Compound, Space group, Case, Functional, Calculated bandgap [eV], experiment
tetragonal CaC2, "I4/mmm, No. 139", "(001) biaxial strain, ε = +3%", B3LYP, 3.38, -
C12H14Cl4N4O2Pt, P-1, at 1.5 GPa, HSE06+D3(BJ), 2.77, -
tetragonal Co2Ag, "I4/mmm, No. 139", -, PBEsol+DMFT, 0.00, -
tetragonal NbNi2Al, "P4/mmm, No. 123", -, DFT (PBEsol), 0.00, "NbNi2Al (Fm-3m): band gap 0 eV (a metal, no gap)"
orthorhombic Rb2CuPo2, "Ibam, No. 72", "(001) biaxial strain, ε = +1%", DFT (PBEsol), 0.00, -
cubic ZnGa2Se4, "Fd-3m, No. 227", -4.5% strain applied along the [110] axis, N12, 0.37, "unstrained ZnGa2Se4 (defective stannite, I-42m): band gap 2.44 eV (single crystal, 0 K, temperature-dependent optical absorption)"
monoclinic CaCrMoO6, "Cm, No. 8", -, r2SCAN meta-GGA, 0.00, -
NaSO4, P-1, -, HSE06 hybrid DFT, 6.70, -